Calculated properties

HfTi2B4 (Immm, no. 71), Nb-for-Ti substitution (Nb_Ti), 1 of 10 replaced / r2SCAN / lattice constant a: 3.093 Å / lattice constant b: 3.362 Å / lattice constant c: 13.95 Å / mean distance from the doped site to its 7 nearest neighbours: 2.414 Å / change in volume per atom: 0.421 %
CaZnPH (P63mc) / HSE06 / lattice constant a: 4.024 Å / lattice constant c: 9.604 Å / density: 3.389 g/cm³ / mean distance to the nearest neighbour: 2.062 Å / shortest distance between two atoms: 1.711 Å
HgZn5Se3Te3 (Cm, no. 8) / r2SCAN / lattice constant a: 15.63 Å / lattice constant b: 4.213 Å / lattice constant c: 10.10 Å
Cu2TeBr6 (R-3, no. 148) / HSE06+D3 / lattice constant a: 6.841 Å / lattice constant c: 19.80 Å / density: 4.556 g/cm³ / mean distance to the nearest neighbour: 2.415 Å / mean spacing of the layers: 6.601 Å
ordered HgS0.5Te0.5 (P-4m2, no. 115) / r2SCAN / lattice constant a: 4.437 Å / lattice constant c: 6.236 Å
Ru11Rh3 (P3m1, no. 156), Au-for-Ru substitution (Au_Ru) (site 5 of 11), Au doping level: 9.09% / r2SCAN / lattice constant a: 2.715 Å / lattice constant c: 30.35 Å / mean distance from the doped site to its 12 nearest neighbours: 2.802 Å / change in volume per atom: 2.165 %
NbCoAl (I4mm, no. 107), Mn-for-Nb substitution (Mn_Nb), 1 of 9 replaced / r2SCAN (remark: doubtful: the cells may be in different spin or electronic states, so their differences needn't come from the stated change) / lattice constant a: 2.890 Å / lattice constant c: 10.17 Å / mean distance from the doped site to its 14 nearest neighbours: 2.853 Å / change in volume per atom: -0.388 %
TbNiAl2 (Cmcm) / PBEsol / lattice constant a: 4.038 Å / lattice constant b: 9.979 Å / lattice constant c: 6.833 Å / density: 6.552 g/cm³ / mean distance to the nearest neighbour: 2.520 Å / shortest distance between two atoms: 2.440 Å; vs measured: a = 4.042, b = 10.263, c = 6.893 Å (polycrystal, X-ray powder diffraction, on the paper's own axes)
Zr4ZnInC2 (P-6m2, no. 187), Au-for-Zn substitution (Au_Zn), 1 of 4 replaced / r2SCAN / lattice constant a: 3.339 Å / lattice constant c: 14.69 Å / mean distance from the doped site to its 12 nearest neighbours: 3.167 Å / change in volume per atom: -0.208 %
WTi2O6 (P-31m, no. 162) / r2SCAN / lattice constant a: 4.975 Å / lattice constant c: 4.393 Å / density: 6.623 g/cm³ / mean distance to the nearest neighbour: 1.979 Å / shortest distance between two atoms: 1.975 Å
Rb2MnBr4 (I4/mmm, no. 139), Cl-for-Br substitution (Cl_Br) (next to 1 Mn), 1 of 16 replaced / r2SCAN / lattice constant a: 5.333 Å / lattice constant c: 16.88 Å / mean distance from the doped site to its nearest neighbour: 2.481 Å / change in volume per atom: -0.540 %
ordered ZnSe0.5Te0.5 (P3m1, no. 156) / r2SCAN / lattice constant a: 4.163 Å / lattice constant c: 6.837 Å
BiSb5Te9 (P3m1, no. 156) / r²SCAN+D3(BJ) / lattice constant a: 4.299 Å / lattice constant c: 31.00 Å
SnTiNb2S8 (C2), Ag substituting for Sn, 1 in 4 / r²SCAN+D3(BJ) / lattice constant a: 11.51 Å / lattice constant b: 7.083 Å / lattice constant c: 6.083 Å / mean distance from the doped site to its 6 nearest neighbours: 2.685 Å / change in volume per atom: -0.010 %
Rb2CdSe2O6 (R-3m), P substituting for O, 1 in 24 / HSE06 / lattice constant a: 5.856 Å / lattice constant c: 20.25 Å / mean distance from the doped site to its nearest neighbour: 2.229 Å / change in volume per atom: 3.926 %
Ti6ZnBi (P-6m2, no. 187) / r2SCAN / lattice constant a: 5.825 Å / lattice constant c: 4.743 Å
La3Pt2CuIn3 (P-62m, no. 189) / r2SCAN / lattice constant a: 7.738 Å / lattice constant c: 4.128 Å / density: 9.422 g/cm³ / mean distance to the nearest neighbour: 2.935 Å / shortest distance between two atoms: 2.768 Å
PtTe2 (Pnma, no. 62) / PBEsol / lattice constant a: 13.91 Å / lattice constant b: 4.058 Å / lattice constant c: 5.219 Å / density: 10.15 g/cm³ / mean distance to the nearest neighbour: 2.683 Å / mean distance from Te to its 3 nearest neighbours: 2.704 Å; vs measured: PtTe2 (moncheite, P-3m1): density = 10.16 g/cm³
IrSiTe (P21/c, no. 14) / HSE06 / lattice constant a: 6.310 Å / lattice constant b: 6.259 Å / lattice constant c: 6.332 Å / density: 10.10 g/cm³ / mean distance to the nearest neighbour: 2.454 Å / β of the conventional cell: 113.8 °
Au7Cu2 (P-62m), Hg substituting for Au (12-fold site), 1 in 21 / r2SCAN / lattice constant a: 7.747 Å / lattice constant c: 2.867 Å / mean distance from the doped site to its 12 nearest neighbours: 2.896 Å / change in volume per atom: 0.760 %
Ga3Al19In2Sb24 (P31m), middle pair / HSE06 / lattice constant a: 7.565 Å / lattice constant c: 28.77 Å / shortest distance between the two In atoms: 7.196 Å
tetragonal LaVO4, Na-for-La substitution (Na_La), 1 of 6 replaced / PBEsol / lattice constant a: 7.419 Å / lattice constant c: 6.509 Å / mean distance from the doped site to its 8 nearest neighbours: 2.547 Å / change in volume per atom: -0.023 %
Pt3Se4 (I41/amd, no. 141), Cu-for-Pt substitution (Cu_Pt) (6-fold site), 1 of 12 replaced / PBEsol / lattice constant a: 7.374 Å / lattice constant c: 10.47 Å / mean distance from the doped site to its 6 nearest neighbours: 2.480 Å / change in volume per atom: -0.704 %
BaBiBO4 (C2/m) / HSE06 / lattice constant a: 5.153 Å / lattice constant b: 6.580 Å / lattice constant c: 7.142 Å